r2SCAN run on ordered Sn₀.₅Ge₀.₅ (space group Pmma, #51) finished: volume = 28.9 Å^3/atom
PBEsol run on ordered InP₀.₄As₀.₄Sb₀.₂ (space group I4̄m2, #119) finished: bulk modulus B = 56 GPa
PBEsol run on Ba2VO4 (space group I4/mmm), +3% biaxial strain in the (100) plane finished: minimum optical phonon frequency ω_min at the Γ point (imaginary modes negative) = 92.43 cm^-1
HISS run on YbLuCo₄ (space group I4̄m2, #119) finished: computed VBM–CBM gap = 0.00 eV
HISS run on BaMn₂Bi₂ (space group I4/mmm, #139), at p = 2 GPa finished: computed direct band gap = 0.911 eV, largest local spin magnetic moment μ_spin = 4.658 Bohr magnetons [experiment: BaMn2Bi2 (ThCr2Si2-type, I4/mmm) at ambient pressure: ordered moment = 3.83 μB (single crystal, for Mn, 4 K, single-crystal neutron diffraction)]
PBEsol run on Cs2SnCl2I2 (space group I4/mmm), +1.6% biaxial strain in the (100) plane (remark: without LO-TO splitting) finished: highest phonon wavenumber at q = 0 (without LO–TO splitting) = 112 cm^-1
r2SCAN run on ordered HgSn₀.₅Si₀.₅As₂ (space group I4̄, #82), (001) biaxial strain, ε = -1% finished: a = 5.964 Å, lattice constant c = 11.71 Å, ρ = 6.758 g/cm^3, average nearest-neighbour interatomic distance = 2.471 Å, shortest Sn nearest-neighbour distance = 2.625 Å, maximum first-shell bond length around tin = 2.625 Å
Tersoff (force field) run on ordered Ge₀.₃Si₀.₇ (space group R3m, #160), (0001) biaxial strain, ε = -0.75% finished: strain energy E_s = 1.529 meV/atom, ⟨σ_∥⟩ (tension positive) = -1.584 GPa
MACE-MPA-0 (machine-learned potential) run on Mg₃Sc₂Os (space group P4/mmm, #123) finished: minimum optical phonon frequency ω_min at the Γ point (imaginary modes negative) = 82.84 cm^-1
BLYP run on ordered Sn₀.₅Ge₀.₅C (space group Cmmm, #65) finished: computed VBM–CBM gap = 1.22 eV
PBEsol run on Bi₂O₂Se (space group I4/mmm, #139), (110) biaxial strain, ε = +1.5% finished: a = 3.887 Å, lattice constant c = 12.33 Å, ρ = 9.430 g/cm^3, average nearest-neighbour interatomic distance = 2.511 Å, shortest O nearest-neighbour distance = 2.323 Å, maximum first-shell bond length around oxygen = 2.323 Å [experiment: unstrained Bi2O2Se (tetragonal layered, I4/mmm): a = 3.88, c = 12.16 Å]
SevenNet-0 (machine-learned potential) run on Rb2In2SiGe3O12 (space group P1) finished: bulk modulus B = 87 GPa
MACE-MPA-0 (machine-learned potential) run on MnFe₂Sn₃ (space group Cmmm, #65) finished: volume = 18.3 Å^3/atom
PBEsol run on ordered Zr₂BTe₀.₅Se₀.₅ (space group P6̄m2, #187), lattice parameters set to Zr₄C₂TeSe values finished: density of electronic states g(E) within roughly 0.2 eV on either side of the Fermi level = 0.515 states/eV per atom
PBEsol run on TaWB (space group Cmcm) finished: heat of formation = -0.58 eV/atom
HISS run on Zr₂CAs (space group P6₃/mmc, #194) finished: computed VBM–CBM gap = 0.00 eV
HSE06+BSE run on ScAsO₄ (space group I4₁/a, #88) finished: binding energy of the lowest Q = 0 exciton = 0.588 eV, excitation energy of the lowest-lying bright excitonic state = 5.384 eV, index of refraction n at a wavelength of 589 nm accounting for electron-hole attraction = 2.118
r2SCAN run on VNi (space group P4/mmm, #123) finished: volume = 11.6 Å^3/atom
r2SCAN run on Cu₂AgNi₃O₆ (space group C2/m, #12) (remark: doubtful) finished: magnetic moment = 0.25 Bohr magnetons per atom
HSE06 run on YZnPO (space group R-3m), +4.5% shear strain between [1-100] and [11-20] (remark: without LO-TO splitting) finished: highest phonon wavenumber at q = 0 (without LO–TO splitting) = 477 cm^-1
PET-MAD-S 1.6 (machine-learned potential) run on Ti3Nb2Pd (space group P4/mmm) finished: C44 = 47.26 GPa, ν_H = 0.380, speed of sound (longitudinal, polycrystalline) = 4.857 km s⁻¹, transverse elastic wave velocity in the polycrystal = 2.134 km s⁻¹, θ_D from elastic constants = 280.2 K
PBEsol run on SrAu₅ (space group F4̄3m, #216) finished: speed of sound (longitudinal, polycrystalline) = 3.267 km s⁻¹, transverse elastic wave velocity in the polycrystal = 1.496 km s⁻¹, θ_D from elastic constants = 185.4 K
evGW0@r2SCAN run on Cs2HfCl4Br2 (space group I4/mmm) finished: computed VBM–CBM gap = 6.83 eV
WC run on ordered Hg₀.₂₅Zn₀.₇₅Se₀.₂₅S₀.₇₅ (space group Pmm2, #25) finished: computed VBM–CBM gap = 0.83 eV